Calculated properties

Within r2SCAN meta-GGA, MgInCu$_{4}$ [F-43m] is found to have a computed band-gap energy of 0.00 eV.
RbZnI$_{3}$ [Cmc2$_{1}$] was studied in mTASK, where its computed band-gap energy equals 4.97 eV.
Within r2SCAN+rVV10, Cd$_{3}$Sn$_{3}$S$_{2}$Se$_{4}$ [P-3m1] is found to have a computed band-gap energy of 0.00 eV.
LaAuTe$_{2}$ [C2/m] was studied in HSE06 hybrid DFT, where its computed band-gap energy equals 1.15 eV.
Within GAM, ScCoIr$_{2}$B$_{2}$ [Cccm] is found to have a computed band-gap energy of 0.00 eV.
Within HSE06 hybrid DFT, HfZr2RuN4 [P-6m2] is found to have a computed band-gap energy of 0.00 eV.
Within DD-RSH-CAM, ordered ZnS$_{0.5}$Se$_{0.5}$ [R3m] ((0001) biaxial strain, ε = -1%) is found to have a computed band-gap energy of 3.09 eV.
Within HISS, ordered AgCl$_{0.75}$Br$_{0.25}$ [I-42m] (-1.5% [001] uniaxial strain) is found to have a computed band-gap energy of 3.22 eV.
Within HSE06+D3, Te$_{2}$Se [P6$_{3}$mc] is found to have a computed band-gap energy of 0.84 eV.
Cd$_{5}$ZnS$_{5}$Te [Cm] was studied in HSE06 hybrid DFT, where its computed band-gap energy equals 0.37 eV.
Within rSCAN, VPt$_{2}$Al [Fm-3m] (keeping the VNi$_{2}$Al lattice) is found to have a computed band-gap energy of 0.00 eV.
CuSnPTe [R3m] was studied in HSE06 hybrid DFT, where its computed band-gap energy equals 0.00 eV.
Mg3ZrAu4 [Im-3m] (on the lattice of Mg3ZrIr4) was studied in DFT (PBEsol), where its computed band-gap energy equals 0.00 eV.
Within HSE06 hybrid DFT, TaNb$_{5}$As$_{2}$P$_{4}$ [Imm2] is found to have a computed band-gap energy of 0.00 eV.
Within r2SCAN meta-GGA, PtAu$_{3}$ [C2/m] ((001) biaxial strain, ε = +2.4%) is found to have a computed band-gap energy of 0.00 eV.
Within GW (G0W0@r2SCAN), SrZrF$_{6}$ [Fm-3m] is found to have a computed band-gap energy of 10.91 eV.
K$_{2}$TaNbO$_{6}$ [Imm2] ((010) biaxial strain, ε = +2%) was studied in r2SCAN+rVV10, where its computed band-gap energy equals 2.78 eV. Measurements on unstrained KTa0.5Nb0.5O3 (alloy) find a band gap of 3.6 eV.
Hf$_{2}$TiSe$_{3}$Te$_{3}$ [P3m1] (under an applied pressure of 2 GPa) was studied in rVV10, where its computed band-gap energy equals 0.00 eV.
Ca$_{2}$MgAg [Cmmm] was studied in HSE06 hybrid DFT, where its computed band-gap energy equals 0.00 eV.
Within DD-PBE0, CaSbAsO$_{6}$ [P312] is found to have a computed band-gap energy of 6.29 eV.
MnPd$_{2}$Ga [Fm-3m] was studied in HSEsol, where its computed band-gap energy equals 0.00 eV.
Within HSE06 hybrid DFT, SrCu$_{2}$SiAs [I4mm] is found to have a computed band-gap energy of 0.00 eV.
CdHg$_{3}$ZnSe$_{5}$ [Imm2] was studied in B3PW91, where its computed band-gap energy equals 0.74 eV.
Cd$_{6}$S$_{2}$Se$_{3}$Te [P3m1] was studied in PBE0, where its computed band-gap energy equals 1.49 eV.
Within HSE06 hybrid DFT, In2Ga2AsP2Sb [P2] (+1% biaxial strain in the (100) plane) is found to have a computed band-gap energy of 0.52 eV.
Within optB88-vdW, VW$_{2}$Mo$_{5}$ [I4/mmm] is found to have a computed band-gap energy of 0.00 eV.
CsTbS2 [P63/mmc] was studied in HISS, where its computed band-gap energy equals 3.38 eV.
wurtzite BP was studied in mBJ, where its computed band-gap energy equals 1.95 eV. Measurements on BP (F-43m) find a band gap of 2.0 eV (300 K).
Sr$_{2}$SeF$_{2}$ [I4/mmm] was studied in r2SCAN+SOC, where its computed band-gap energy equals 3.58 eV.
Within DFT-LDA, LaIrGaN [P4/nmm] is found to have a computed band-gap energy of 0.00 eV.
Within SG4, Sb$_{4}$AlNAs$_{4}$ [I-4] is found to have a computed band-gap energy of 0.00 eV.
ReO3-type ScF$_{3}$ was studied in r2SCAN+D3(BJ)-ATM, where its computed band-gap energy equals 7.01 eV.